Computed values

When AgNiO2 [R-3m] is calculated with r2SCAN+U, the site magnetic moment (max.) is 1.52 μB, the saturation magnetization is 0.25 T, the unsigned degree of spin polarisation at E_F is 100 % and the magnetic energy difference ΔE = E_other − E_FM (lowest-energy other order) is 33 meV per magnetic atom. Measurements on AgNiO2 (2H delafossite, charge-ordered tripled cell, P6322) find an ordered moment of 1.552 μB (for Ni, 4 K, neutron powder diffraction).
We ran DFT (PBE) on LaMn3Cr4O12 [Im-3] and found that its atomic volume is 10 A^3/atom.
We ran PBEsol+DMFT at 1200 K on LiMgCrF6 [P42nm] (double counting: following, kelvin: 1200) and found that its magnetic-ion share of the DMFT DOS at the gap edge where that share is smaller (0 if gapless or if a wide band sets the gap) is 89 %.
When Eu2AtF3 [P-3m1, No. 164] is calculated with r2SCAN+rVV10, the ρ is 7.88 g/cm^3 and the energy relative to the most stable decomposition products is 32 meV per atom.
When Sn2Bi2Te2S3 [P-3m1, No. 164] is calculated with r2SCAN+rVV10, the ρ is 6.53 g/cm^3, the energy relative to the most stable decomposition products is 45 meV per atom and the cohesive energy per atom is 3.29 eV/atom.
When beryllium boride (BeB3) [P-43m, No. 215] (no spin) is calculated with DFT (PBE), the ΔE_f is 0.2 eV/atom.
We ran hybrid DFT (HSE06) on Sr2AuAs [Fm-3m] and found that its calculated band-gap energy is 0.8 eV.
We ran DFT (r2SCAN) on Cs2Ti(TeO3)3 [P63/m] and found that its optical dielectric constant calculated with r2SCAN is 3.41.
When Li4Fe5(PO4)6 [P1] is calculated with r2SCAN+U, the atomic volume is 11 A^3/atom.
We ran DFT (r2SCAN) on Cs2MgRuC6N6 [Fm-3m, No. 225] and found that its ε_∞ is 2.85.
When padmaite (PdBiSe) is calculated with a Pourbaix diagram (r2SCAN, with tabulated energies of ions and oxides), the fraction of non-O, non-H atoms dissolved or released as gas at pH 1 and 0.8 V is 67 %, the volume of O-bearing solid corrosion products normalized to the volume of material consumed (pH 1, 0.8 V) is 0.4 and the Pourbaix decomposition energy at pH 1 and 0.8 V is 0.46 eV/atom.
When Tl2Hg6Te7 [P42nm] is calculated with a Pourbaix diagram (r2SCAN, with tabulated energies of ions and oxides), the peak proportion of atoms other than oxygen and hydrogen passing into solution or the gas phase in the −0.7 to 0.7 V window at pH 7 is 60 %, the PBR based on oxygen-containing solid products at the largest decomposition driving force (pH 7, −0.7 to 0.7 V) is 0.0 and the maximum Pourbaix decomposition energy at pH 7 from −0.7 to 0.7 V is 0.38 eV/atom.
When rhodium oxyhydroxide [R3m, No. 160] (no spin) is calculated with r2SCAN+U+rVV10, the ρ is 6.15 g/cm^3.
When thallium barium tantalum oxide (TlBa2TaO6) [Fm-3m, No. 225] is calculated with r2SCAN+rVV10, the net spin moment is 0.0 μB/atom.
We ran hybrid DFT (HSE06) on RhTe6Cl3 [R-3c, No. 167] and found that its calculated band-gap energy is 2.1 eV.
We ran DFT (r2SCAN) on lithium iron aluminum silicide (LiFeAlSi) [F-43m, No. 216] (no spin) and found that its G is 59 GPa and its tensile modulus is 155 GPa.